According to DFT-PBEsol, Al3 Au4 Ba3 Cd1 (space group Cm) has an average nearest-neighbor distance at the 10-coordinate Al site of 3.073 Å.
According to PBEsol+D3(BJ), C2H2N6O4 (space group P21/c) (at 6 GPa) (remark: doubtful) has a CBM effective mass of 4.83 m0.
At the DFT-HSE06 level, Sn6Ge5C (space group P3m1) (remark: doubtful: it includes the strain energy of another functional's geometry) shows an E_f of 0.37 eV/atom.
Experimentally, unstrained Y2C3 (I-43d) has a band gap of 0 eV (a metal, no gap). According to LAK, diyttrium tricarbide (space group I-43d) (+2.4% uniaxial strain along [001]) has a calculated VBM–CBM gap of 0.00 eV.
At the AM05 level, Cs2TlAlCl6 (space group Fm-3m) (+1.5% biaxial strain in the (111) plane) shows a calculated VBM–CBM gap of 3.86 eV.
According to DFT-PBEsol, Br2 Cl1 H1 Na4 (space group P2/m) has an average nearest-neighbor distance at the 6-coordinate Na site of 2.827 Å.
At the DFT-HSE06 level, CrCo2 (space group Cmcm) (+1% biaxial strain in the (001) plane) shows an atomic volume of 10.2 A^3/atom.
According to MACE-MPA-0 (machine-learned potential), Cd1 S2 Se2 Sn3 (space group R-3m) has an E_f of -0.43 eV/atom.
According to DFT-HSE06, RuCo2GeSi2 (space group Amm2) (+1% uniaxial strain along [001]) has a calculated VBM–CBM gap of 0.00 eV.
According to DFT-r2SCAN, C1 Ge5 Si10 (space group P3m1) (+1% biaxial strain in the (0001) plane) has an atomic volume of 20.1 A^3/atom.
According to DFT-PBEsol, Pd1 Y1 (space group Pm-3m) has an atomic volume of 20.7 A^3/atom.
According to AM05, Fe6 Ni1 Pt1 (space group P4/mmm) (P4/mmm order with 67% unlike pairs) (remark: doubtful: it includes the strain energy of another functional's geometry) has a relative energy E_rel (reference: Fm-3m ordering) of -11.87 meV/atom.